With rVV10, we obtain for MoCo (P4/mmm) a mean Fermi velocity ⟨v$_F$⟩ of 5.434 10⁵ m/s. With DFT (r2SCAN), we obtain for Co$_2$Ni$_2$AlIn$_3$ (I4mm, No. 107) a net spin moment of 0.25 μB per atom. Calculations on In$_2$Al$_2$As$_3$Sb (Pm, No. 6) with PET-MAD-S 1.6 (machine-learned potential) yield a bulk elastic modulus of 58 GPa. Calculations on ZrSiC$_2$ (R3m, No. 160) with SevenNet-0 (machine-learned potential) (remark: doubtful: the cell is unstable against strain in DFT) yield a Voigt–Reuss–Hill shear modulus of 55.72 GPa, a Hill Young's modulus E$_H$ of 151.2 GPa, a C$_{11}$ of 294.6 GPa, a C$_{12}$ of 132.6 GPa, a C$_{13}$ of 115.5 GPa and a C$_{33}$ of 266.9 GPa. With DFT (PBEsol), we obtain for Ge$_2$BiSbTe$_5$ (010) (Cm, No. 8) (thickness t = 6.1 Å) an average nearest-neighbor distance of 2.760 Å, a height difference between the highest and lowest nuclei in the film of 3.649 Å and a separation of the closest pair of atoms of 2.698 Å. With DFT (r2SCAN), we obtain for Mo3Co3Sn2Si2 (Pm) a D$_{calc}$ of 8.276 g/cm3, an average nearest-neighbor distance of 2.369 Å, an a of 6.264 Å, a b of 3.591 Å, a unit cell dimension c of 6.764 Å and a conventional unit cell angle β of 90.31 °. With revPBE, we obtain for fluorite-type CoSi$_2$ (111) (Fm-3m, No. 225) (thickness t = 12.3 Å) (remark: doubtful: it includes the strain energy of another functional's geometry) a surface energy per unit area of 1.47 J/m^2. Calculations on a neutral vacancy on the N sublattice (site 2 of 3) in AlB$_5$N$_3$P$_3$ (Cm, No. 8) (36-atom cell, μ$_i$ = μ$_i$(pure element)) with PBEsol+D3 (remark: doubtful: it includes the strain energy of another functional's geometry) yield a formation enthalpy of 3.40 eV. With PET-OMat-S (machine-learned potential), we obtain for a neutral vacancy on the P sublattice in LiFeP (P4/nmm, No. 129) (24-atom cell, μ$_i$ = μ$_i$(pure element)) a formation enthalpy of 3.95 eV. With RPBE+D3, we obtain for GeSiO4 (P21) (remark: doubtful: it includes the strain energy of another functional's geometry) a ΔE$_f$ of -2.02 eV per atom. With PBE+D3(BJ), we obtain for a sheet of LuVS6 (Pm) (1 layer) a ΔE$_f$ of -0.92 eV per atom. Calculations on Fe substituting for Co in CoNiTi2O6 (R3) (1 in 4) with WC yield a total spin moment per cell of 21 μB and a largest local spin magnetic moment μ$_{spin}$ of 3.824 μB. Calculations on MgCd2O3 (Cm) with HSE06@PBE yield a theoretical electronic band gap of 1.93 eV. With DFT (PBE), we obtain for a neutral vacancy on the Ti sublattice in TiTaAl$_2$ (Pmmm, No. 47) (32-atom cell, μ$_i$ = μ$_i$(pure element)) (remark: doubtful: it includes the strain energy of another functional's geometry) a formation enthalpy of 1.90 eV. With PBE+D3(BJ), we obtain for wurtzite BP (10-10) (thickness t = 11.0 Å) (remark: doubtful: it includes the strain energy of another functional's geometry) a surface energy per unit area of 1.92 J/m^2. With DFT (PBEsol), we obtain for a nanosheet of ordered In$_{0.5}$Ga$_{0.5}$Se (R3m, No. 160) (2-layer stack) a theoretical electronic band gap of 0.99 eV. With r2SCAN0, we obtain for a neutral Si-on-Ge antisite (site 1 of 2) in Ge3Si7 (Imm2) (30-atom cell) a theoretical largest eigenvalue gap in the neighborhood of the Fermi level of 1.981 eV and a theoretical electronic gap between occupied and empty levels of 1.981 eV. In the lab, Si0.70Ge0.30 (alloy, amorphous) shows an optical gap of 1.5 eV (film, hydrogenated amorphous alloy). With r2SCAN+D3(BJ), we obtain for a nanosheet of Sb$_2$Se$_3$ (Pnma, No. 62) (2-layer stack) an E$_{vac}$ − E$_{VBM}$ of 5.12 eV. Measurements on Sb2Se3 (orthorhombic, Pbnm setting, Pnma) find an ionisation energy of 5.13 eV ((100) face, XPS valence band edge and secondary electron cut-off). Calculations on the (010) surface of GeSi5 (Imm2) (17.4 Å film, hydrogen-capped) with DFT (LDA) yield a theoretical electronic band gap of 0.72 eV. Calculations on alpha-quartz GeO$_2$ with DFT (LDA) yield a theoretical direct gap E$_g$,dir of 3.541 eV. In experiments on GeO2 (P3121), the band gap is 6.6 eV (hexagonal, quartz type). Calculations on a neutral vacancy on the S sublattice (site 2 of 2) in WSeS (P-3m1, No. 164) (supercell of 36 atoms) with GFN1-xTB (tight binding) (remark: doubtful: it relaxed to a cell whose proportions differ from the given one's by over 8%) yield a theoretical largest eigenvalue gap in the neighborhood of the Fermi level of 0.625 eV and a theoretical electronic gap between occupied and empty levels of 0.625 eV. In the lab, WSeS (P3m1) shows an optical gap of 1.9 eV (film, 1 layer, 0 K, photoluminescence). Calculations on a neutral Zn vacancy in MgZnGe2O6 (R3) (40-atom cell, from the pure elements) with SevenNet-0 (machine-learned potential) yield a formation enthalpy of 4.74 eV. Calculations on GaScSb$_2$SeTe$_5$ (Pm, No. 6) with DFT (PBE) yield a CBM effective mass of 0.41 mₑ. Calculations on orthorhombic SrCuO$_2$ (001) (thickness t = 8.0 Å) with MACE-MPA-0 (machine-learned potential) yield a surface energy per unit area of 0.77 J/m^2. Calculations on a neutral vacancy on the O sublattice (next to 2 Nb) in K$_2$TaNbO$_6$ (P4/mmm, No. 123) (40-atom cell, μ$_i$ = μ$_i$(pure element)) with DFT (PBE) (remark: doubtful) yield a formation enthalpy of 4.81 eV. Calculations on ordered InTe$_{0.5}$Se$_{0.5}$ (P4/mmm, No. 123) with DFT (r2SCAN) yield a N(E) within ~0.4 eV of E$_F$ of 0.417 states/eV per atom. With r2SCAN+D3(BJ)-ATM, we obtain for the (010) surface of InScN2 (Cm) (3.5 Å film) an electron affinity of 2.79 eV. With MACE-MPA-0 (machine-learned potential), we obtain for Ga$_2$Al$_2$N$_3$P (P3m1, No. 156) a Voigt–Reuss–Hill shear modulus of 71.12 GPa, a Hill Young's modulus E$_H$ of 181.3 GPa, a C$_{11}$ of 222.7 GPa, a C$_{12}$ of 82.65 GPa, a C$_{13}$ of 81.79 GPa and a C$_{33}$ of 276.5 GPa. With AM05, we obtain for Y incorporated on the Sr sublattice in SrAl$_4$ (I4/mmm, No. 139) (1 out of 5) a N(E) within ~0.4 eV of E$_F$ of 0.370 states/eV per atom. Calculations on a neutral vacancy on the P sublattice (next to 3 Al and 1 In) in InAl$_2$P$_3$ (Imm2, No. 44) (supercell of 30 atoms) with revPBE yield a total spin moment per cell of 0.999 μB and a largest local spin magnetic moment μ$_{spin}$ of 0.062 μB. Calculations on BN (P-6m2) with HSE06@PBE yield a theoretical direct gap E$_g$,dir of 5.806 eV. In the lab, BN (hexagonal (h-BN), P63/mmc) shows a smallest direct gap of 6.4 eV (film, 300 K, photocurrent spectroscopy). Calculations on Ge incorporated on the Si sublattice (next to 2 Ni, 4 Pt and 5 Si) in PtNiSi$_2$ (Pm, No. 6) (doped with 16.7% germanium) with DFT (PBEsol) yield a N(E) within ~0.4 eV of E$_F$ of 0.295 states/eV per atom.